SiGe7 (space group Cm) | DFT-PBE | density of states N(E) averaged over approximately E_F ± 0.2 eV: 0.025 states/eV per atom
SiGe3O8 (space group C2, monoclinic) | PET-OMAD-S (machine-learned potential) | atomic volume: 14.7 Å3/atom
Ta2NbSi6 (space group C222), +2.4% uniaxial strain along [010] | DFT-PBEsol | atomic volume: 14.6 Å3/atom
Ga4P2AsSb (space group Amm2, orthorhombic) | DFT-r2SCAN | calculated energy band gap: 0.45 eV
Mn2Cu3Ni3 (space group P-4m2) | MACE-MPA-0 (machine-learned potential) | atomic volume: 12.1 Å3/atom
TiO2-II (space group Pbcn, orthorhombic), -1% biaxial strain in the (010) plane | DFT-PBEsol | cell parameter a: 4.496 angstrom | cell length b: 5.556 angstrom | c: 4.837 angstrom | density: 4.390 g/cm^3 | average distance from each atom to its closest neighbor: 1.864 angstrom | shortest center-to-vertex distance in the Ti coordination polyhedron: 1.864 angstrom [observed: TiO2 (Pbcn): a = 4.531, b = 5.501, c = 4.906 Å (powder, on the paper's own axes); unstrained TiO2 (columbite TiO2-II, Pbcn): density 4.33 g/cm³]
L12 NbIr3 | DFT-PBEsol | atomic volume: 14.6 Å3/atom [observed: volume 14.72 Å³/atom (diffraction)]
rutile MnF2 (space group P42/mnm, tetragonal) | AM05 (remark: not the ground state) | atomic volume: 13.2 Å3/atom [observed: volume 13.11 Å³/atom (diffraction)]
Zr4SSe7, sheet, -1.5% biaxial strain in its plane | HSE06@PBE | ionization potential (IP): 5.98 eV
ZnSiAs2 (space group R3m, rhombohedral) | MACE-MPA-0 (machine-learned potential) | atomic volume: 22.7 Å3/atom
WMoRu6 (space group P-6m2, hexagonal) | DFT-PBE | cell parameter a: 5.499 angstrom | c: 4.361 angstrom | density: 12.89 g/cm^3 | average distance from each atom to its closest neighbor: 2.696 angstrom | shortest center-to-vertex distance in the Mo coordination polyhedron: 2.695 angstrom | first-shell Mo bond distance (max.): 2.749 angstrom
MgCu2O3 (space group Pmmn), +3% biaxial strain in the (001) plane, other dimensions held | CHGNet 0.3.0 (machine-learned potential) | strain energy: 12.61 meV/atom | average of the two in-plane principal stresses (tension taken as positive): 6.108 GPa
Na2Li2TeSe (space group R3m) | DFT-PBEsol | calculated direct band gap: 2.070 eV
Ir2PtNi (space group P3m1, trigonal) | PET-OMat-S (machine-learned potential) | G_H: 91.55 GPa | modulus of elasticity (Hill average): 246.6 GPa | C11: 454.7 GPa | C12: 197.3 GPa | C13: 179.3 GPa | C33: 400.6 GPa
BaSrZr2O6 (space group P4/mmm, tetragonal) | HSE06@PBE | calculated energy band gap: 5.11 eV
PbSiGe2 (space group R3m, rhombohedral), -3% uniaxial strain along [1-100] | PET-OMat-S (machine-learned potential) | atomic volume: 26.9 Å3/atom